Simulation summary

We ran PBE on the (110) face of cubic boron arsenide (16.9 Å thick layer) and found that its electron affinity is 4.55 eV.

We ran PBE on the (100) face of ZrTaIr2Si2 [No. 31] (3.9 Å thick layer) and found that its surface energy per unit area is 2.30 J/m^2.

When a Sb_Ir center in pyrite-type iridium disulfide (25% Sb substitution) is calculated with PBE, the electronic density of states near the Fermi level (within about 0.4 eV) is 0.521 states/eV per atom.

When TaNbFe4Al2 [R-3m] is calculated with optB88-vdW (remark: doubtful: the gap is so narrow that the bands may be inverted), the effective mass of electrons is 0.24 mₑ.

We ran LDA on ordered Mg0.5Zn0.5Se [No. 160] (remark: doubtful: it includes the strain energy of another functional's geometry) and found that its E_f is -0.90 eV atom⁻¹.

We ran PBEsol on the (100) face of beta-NaFeO2-type zinc germanium nitride (13.6 Å thick layer) and found that its electron affinity is 4.51 eV.

We ran HSE06@PBE on a 2D slab of 3R-molybdenum diselenide (1L nanosheet) and found that its calculated E_gap is 2.10 eV. In experiments on MoSe2 (R3m), the optical gap is 1.54 eV (nanostructure, 1 layer, photoluminescence).

When TaPbPCl [P3m1] is calculated with LDA, the calculated E_gap is 0.00 eV.

We ran r2SCAN on the (100) face of TaVO5 [No. 31] (9.4 Å thick layer) and found that its surface energy per unit area is 0.73 J/m^2.

We ran PET-OMat-S (machine-learned potential) on an Al_Ga^× center (site 1 of 2) in ordered In0.5Ga0.25Al0.25N [No. 156] (48-atom supercell, referenced to the pure elements) and found that its formation energy is -1.71 eV.

When a Cu_i^× center in ordered PtS0.25Se0.75Te [No. 156] (supercell of 36 atoms) is calculated with LDA, the electronic density of states near the Fermi level (within about 0.4 eV) is 0.374 states/eV per atom.

When a (100) slab of RbAuS (slab thickness of about 10 Å) is calculated with PBEsol, the ionization energy is 4.22 eV.